First-principles data

crystal	symmetry	system	measured	method	theoretical min. direct gap [eV]
CaAl2Si2-type BaCd2As2	P-3m1	(10-11) surface, 7.1 Å film	bulk BaCd2As2 (CaAl2Si2-type trigonal, P-3m1): band gap = 0.4 eV (ceramic, four-probe electrical resistivity versus temperature)	HSE06 hybrid DFT	1.388
trigonal ScInSe3	P3m1, no. 156	-	-	optB88-vdW	0.956